With GGA-PBEsol, we obtain for hafnium oxysulfide (space group P2_13) a calculated widest gap in the density of states around E_F of 2.812 eV and a calculated occupied-unoccupied gap of 2.812 eV.

With GGA-PBEsol, we obtain for the (110) Hf2MnCo surface (space group P4/mmm) (8.8 Å film) (remark: doubtful) a near-Fermi-level density of states (DOS, window half-width ≈ 0.2 eV) of 1.223 states/eV per atom.

Calculations on the (010) SnGeO4 surface (space group Cmmm) (13.1 Å film) with PBE0@PBE yield a CBM depth below vacuum of 5.96 eV.

Calculations on the (11-20) SnGeTe2 surface (space group R3m) (10.7 Å film) with GGA-PBE yield a CBM depth below vacuum of 3.89 eV.

With LDA (VWN), we obtain for the (11-20) silver surface (space group R-3m) (8.6 Å film) (remark: doubtful: it includes the strain energy of another functional's geometry) a surface energy σ of 1.38 J m⁻². As measured, Ag (Fm-3m) has a mean surface energy of 1.14 J/m².

With PET-OMat-S (machine-learned potential), we obtain for HfTiSi4 (space group P2/c) a mean atomic volume of 15.2 Å³/atom.

With GGA-PBE, we obtain for the (001) body-centered cubic niobium surface (13.2 Å film) a calculated energy band gap of 0.00 eV. Experiment gives bulk Nb (Im-3m) a band gap of 0 eV (a metal, no gap).

Calculations on a Br-for-Te substitution (BrTe) (next to 6 Ge) in Ge2SbAuTe5 (space group P3m1) (1 in 20) with r²SCAN yield a near-Fermi-level density of states (DOS, window half-width ≈ 0.4 eV) of 0.354 states/eV per atom.

With GGA-PBE, we obtain for the (001) CoPdSi2 surface (space group P2_1) (4.7 Å film) a near-Fermi-level density of states (DOS, window half-width ≈ 0.2 eV) of 0.559 states/eV per atom.

Calculations on the (10-10) surface of Re2N (space group P63/mmc) (9.8 Å film) with GGA-PBE yield a near-Fermi-level density of states (DOS, window half-width ≈ 0.2 eV) of 0.539 states/eV per atom.

Calculations on P substituting for S (site 4 of 4) in Cu6Hg3As4S12 (space group R3) (1 in 12) with BLYP (remark: doubtful: it includes the strain energy of another functional's geometry) yield a substitutional energy of 0.78 eV.

Calculations on a neutral Te-site vacancy (VTe) (site 2 of 5) in BiSb3STe5 (space group Cm) (30-atom cell, from the pure elements) with PET-OMat-S+D3(BJ) (machine-learned potential) yield an E_f of 1.41 eV.

With GGA-PBE, we obtain for luzonite-type InGa3N4 a lattice parameter along the a axis of 4.675 angstrom.

Calculations on a free-standing 2D crystal of HfZrTaS6 (space group Cm) (1 layer) with optB88-vdW (remark: doubtful: it includes the strain energy of another functional's geometry) yield a ΔH_f of -1.51 eV atom⁻¹.

With GGA-PBEsol, we obtain for the (001) zirconium dodecaboride surface (space group Fm-3m) (3.7 Å film) a surface energy σ of 3.90 J m⁻².

With LDA, we obtain for In substituting for Sn in Sn2SeTe (space group R-3m) (1 in 14) a calculated occupied-unoccupied gap of 0.000 eV.

With r²SCAN, we obtain for a neutral Cu-site vacancy (VCu) in WMoCuAl5 (space group P4/mmm) (32-atom cell) a near-Fermi-level density of states (DOS, window half-width ≈ 0.4 eV) of 0.155 states/eV per atom.

With GGA-PBEsol, we obtain for AgCuAl (space group C2/m) a near-Fermi-level density of states (DOS, window half-width ≈ 0.2 eV) of 0.272 states/eV per atom.

Calculations on the (001) surface of CsAgCl2 (space group Cmcm) (5.8 Å film) with PBE+D4 yield a CBM depth below vacuum of 2.61 eV.

Calculations on the (100) LaScSb surface (space group I4/mmm) (9.0 Å film) with GGA-PBE yield a workfunction of 2.65 eV.

Calculations on a thin film exposing the (001) face of chromium dioxide (about 7 Å thick, with Se for the outermost O) with GGA-PBEsol yield a near-Fermi-level density of states (DOS, window half-width ≈ 0.2 eV) of 0.515 states/eV per atom, a spin polarization near the Fermi level of 79.71 % and a largest on-site spin moment of 2.630 μB.

Calculations on K3Ag6Nb2PS12 (space group I222) with MACE-MPA-0 (machine-learned potential) yield a ΔH_f of -0.63 eV atom⁻¹.

Calculations on neutral Nb on the Na site (NbNa) in NaLiNb2O6 (space group R3) (40-atom cell, from the pure elements) with GGA-PBEsol yield an E_f of 1.88 eV.

Calculations on the (100) surface of tetragonal YOCl (space group P4/nmm) (7.8 Å film) with MACE-MPA-0 (machine-learned potential) yield a surface energy σ of 0.67 J m⁻².

Calculations on HfZr2Ti2N5 (space group Immm) with PET-MAD-S 1.6 (machine-learned potential) yield a ΔH_f of -1.93 eV atom⁻¹.

With PET-OMAD-S (machine-learned potential), we obtain for the (100) LaCuSb2 surface (space group P4/nmm) (8.8 Å film) a surface energy σ of 0.71 J m⁻².

Calculations on the (11-20) AlB2-type ThAl2 surface (6.6 Å film) with r²SCAN yield a surface energy σ of 1.56 J m⁻².

Calculations on BaTaO3 (space group Pm-3m) with GGA-PBE yield a near-Fermi-level density of states (DOS, window half-width ≈ 0.4 eV) of 0.230 states/eV per atom.

Calculations on the (11-20) Ca2SbBr surface (space group P-6m2) (5.3 Å film) with GGA-PBEsol yield a surface energy σ of 0.31 J m⁻².

With GGA-PBEsol, we obtain for neutral Nb on the Ti site (NbTi) in TiNb2MoN4 (space group P2/m) (32-atom cell, from the pure elements) an E_f of 0.94 eV.

With GGA-PBEsol, we obtain for Pt2Si (space group I4/mmm) a ΔH_f of -0.75 eV atom⁻¹. In experiments on it, the formation enthalpy is -190 kJ/mol (298.15 K, calorimetry).

Calculations on Hg2SSe (space group P3m1) with PET-OMAD-S (machine-learned potential) (remark: without LO-TO splitting) yield a highest optical phonon frequency at Γ of 242 cm⁻¹.